In the lab, YAu2 (I4/mmm) shows a formation enthalpy of -253.8 kJ/mol (high-temperature direct synthesis calorimetry). With BLYP, we obtain for YAu2 [I4/mmm] a formation energy of -0.99 eV per atom.